When rhombohedral ordered Sn<sub>0.75</sub>Ge<sub>0.25</sub>O<sub>2</sub> (R-3, rhombohedral) is calculated with DFT (PBEsol), the single-crystal elastic constant C33 is 411.9 GPa, the single-crystal elastic constant C44 is 96.38 GPa, the ν<sub>H</sub> is 0.284, the polycrystalline P-wave velocity is 7.097 km s⁻¹, the transverse elastic wave velocity in the polycrystal is 3.898 km s⁻¹ and the Debye temperature derived from elastic moduli is 590.2 K. When trigonal ZnSnMgO<sub>3</sub> (P3m1, trigonal) is calculated with DFT (PBEsol), the conduction-band effective mass is 0.32 m₀. We ran DFT (PBEsol) on trigonal CuAl<sub>2</sub> (P-3m1, trigonal) (biaxial ε<sub>∥</sub> = +4.5%, (11-20) plane) and found that its mean atomic volume is 15.1 Å3/atom. When unstrained CuAl2 (I4/mcm) is measured, the volume is 14.96 Å³/atom (diffraction). When La2Au3Sb (Pmm2) (-0.5% biaxial strain in the (001) plane) is calculated with DFT (PBE), the longest Sb–neighbour distance in the first coordination sphere is 2.795 Å and the lattice strain perpendicular to the (001) planes is 0.468 %. We ran r²SCAN+D3(BJ) on hexagonal ordered AlSe<sub>0.5</sub>S<sub>0.5</sub> (P-6m2, hexagonal) and found that its conduction-band effective mass is 0.76 m₀. When monoclinic ZrHf<sub>2</sub>CN<sub>2</sub> (C2/m, monoclinic) (C2/m-ordered) is calculated with RPBE (remark: doubtful: it includes the strain energy of another functional's geometry), the relative energy vs. Imm2 ordering is -0.212 meV atom⁻¹. When trigonal GaIn<sub>2</sub>P<sub>3</sub> (P3m1, trigonal) (+1.5% [0001] uniaxial strain) is calculated with DFT (PBEsol), the conduction-band effective mass is 0.06 m₀. When trigonal AlIn<sub>2</sub>Sb<sub>3</sub> (P3m1, trigonal) is calculated with DFT (r2SCAN), the mean atomic volume is 33.2 Å3/atom. When monoclinic SnZrHf<sub>2</sub>S<sub>8</sub> (P2/m, monoclinic) is calculated with PBE+D3(BJ), the ΔH<sub>f</sub> is -1.36 eV atom⁻¹. We ran DFT (PBE) on tetragonal CoPtTi<sub>2</sub> (P4/mmm, tetragonal) and found that its ΔH<sub>f</sub> is -0.58 eV atom⁻¹. When trigonal ReSnS<sub>3</sub>Se (P3m1, trigonal) (pressurized to 0.5 GPa) is calculated with DFT-LDA, the theoretical band gap is 0.00 eV. We ran DFT (PBEsol) on rhombohedral GaP (R-3m, rhombohedral) (biaxial ε<sub>∥</sub> = -0.5%, (11-20) plane) and found that its cell length c is 18.98 Å, its density ρ is 4.172 g/cm³, its average nearest-neighbour interatomic distance is 2.280 Å, its minimum distance from Ga to its nearest neighbors is 2.361 Å, its longest Ga–neighbour distance in the first coordination sphere is 2.438 Å and its lattice strain perpendicular to the (11-20) planes is 0.256 %. Measurements on unstrained GaP (F-43m) find a density of 4.13 g/cm³ (theoretical density). We ran rev-vdW-DF2 on trigonal CrWS<sub>2</sub>Se<sub>2</sub> (P3m1, trigonal) ([11-20]–[0001] shear strain: +3.38%) and found that its strain energy per atom is 1.040 meV atom⁻¹ and its shearing stress is 0.508 GPa. We ran DFT (PBE) on CsCl-type ZrRu and found that its ΔH<sub>f</sub> is -0.65 eV atom⁻¹. Measurements on it find a formation enthalpy of -137 kJ/mol (calorimetry). We ran DFT (PBEsol) on omega-Ta (remark: without LO-TO splitting) and found that its highest optical phonon frequency at Γ is 151 1/cm. When trigonal ZrTe<sub>2</sub> (P-3m1, trigonal) is calculated with r²SCAN+rVV10, the ΔH<sub>f</sub> is -1.06 eV atom⁻¹. As measured, it has a formation enthalpy of -294.1 kJ/mol (powder, 298.15 K, fluorine combustion calorimetry). When CuSn5O6 (P4mm) (+2.4% biaxial strain in the (001) plane, other dimensions held) is calculated with DFT-LDA, the N(E) within ~0.4 eV of E<sub>F</sub> is 0.162 states/eV per atom, the strain energy per atom is 12.39 meV atom⁻¹ and the mean in-plane normal stress in the tension-positive convention is 4.830 GPa. We ran DFT (PBEsol) on tetragonal BaTiO3 (P4mm) (+2.4% uniaxial strain along [110], other dimensions held) and found that its theoretical band gap is 1.71 eV. Experimentally, unstrained BaTiO3 (tetragonal, P4mm) has a band gap of 3.26 eV (298 K). When cubic ZrV (Pm-3m, cubic) (-1.2% [001] uniaxial strain) is calculated with PBE+rVV10L, the magnetic moment is 0.00 μB per atom. When cubic K<sub>2</sub>TeCl<sub>6</sub> (Fm-3m, cubic) (pressurized to 1 GPa) is calculated with HSEsol, the theoretical band gap is 2.96 eV. When SiO2 (C2221) (-4.5% biaxial strain in the (100) plane) is calculated with DFT (PBEsol), the theoretical band gap is 5.67 eV. As measured, unstrained SiO2 (phase not stated) has a band gap of 8.8 eV (approximate value). When rhombohedral CdSrOS (R3m, rhombohedral) (pressurized to 4 GPa) is calculated with DFT (PBE), the mean atomic volume is 18.8 Å3/atom. When orthorhombic Pd<sub>2</sub>Ag<sub>3</sub>LiH<sub>4</sub> (Amm2, orthorhombic) is calculated with DFT (r2SCAN), the unit-cell parameter a is 4.571 Å, the unit-cell parameter b is 4.582 Å, the cell length c is 10.71 Å, the density ρ is 8.105 g/cm³, the average nearest-neighbour interatomic distance is 1.818 Å and the minimum distance from Pd to its nearest neighbors is 1.678 Å. When tetragonal SnTaPb<sub>2</sub>O<sub>6</sub> (P4/mmm, tetragonal) is calculated with MACE-MPA-0 (machine-learned potential) (remark: without LO-TO splitting), the highest optical phonon frequency at Γ is 546 1/cm. When tetragonal GaSrLiP<sub>2</sub> (I-4m2, tetragonal) is calculated with RPBE, the ΔH<sub>f</sub> is -0.75 eV atom⁻¹. When PtCuAl (P3m1) is calculated with DFT (PBEsol) (remark: without LO-TO splitting), the highest optical phonon frequency at Γ is 350 1/cm. When CoFeB (Ima2) is calculated with PW91, the N(E) within ~0.2 eV of E<sub>F</sub> is 0.722 states/eV per atom, the spin polarization near the Fermi level is -23.44 % and the largest local spin magnetic moment μ<sub>spin</sub> is 1.960 μ_B. We ran MACE-MPA-0 (machine-learned potential) on rhombohedral Ga<sub>2</sub>In<sub>2</sub>PAs<sub>3</sub> (R3m, rhombohedral) and found that its mean atomic volume is 26.1 Å3/atom. When monoclinic ZrSi<sub>2</sub>O<sub>6</sub> (C2, monoclinic) is calculated with DFT (PBE), the ΔH<sub>f</sub> is -2.89 eV atom⁻¹. We ran GFN1-xTB (tight binding) on trigonal ordered CuCl<sub>0.5</sub>Br<sub>0.5</sub> (P3m1, trigonal) and found that its mean atomic volume is 22.6 Å3/atom. When Ti (P6/mmm) (+2% biaxial strain in the (10-10) plane) is calculated with GFN1-xTB (tight binding) (remark: without LO-TO splitting), the highest optical phonon frequency at Γ is 280 1/cm. We ran PBE0@PBE on rhombohedral Bi<sub>2</sub>Te<sub>3</sub> (R-3m, rhombohedral) and found that its theoretical band gap is 0.98 eV. Measurements on Bi2Te3 (R-3m) find a band gap of 0.15 eV (0 K).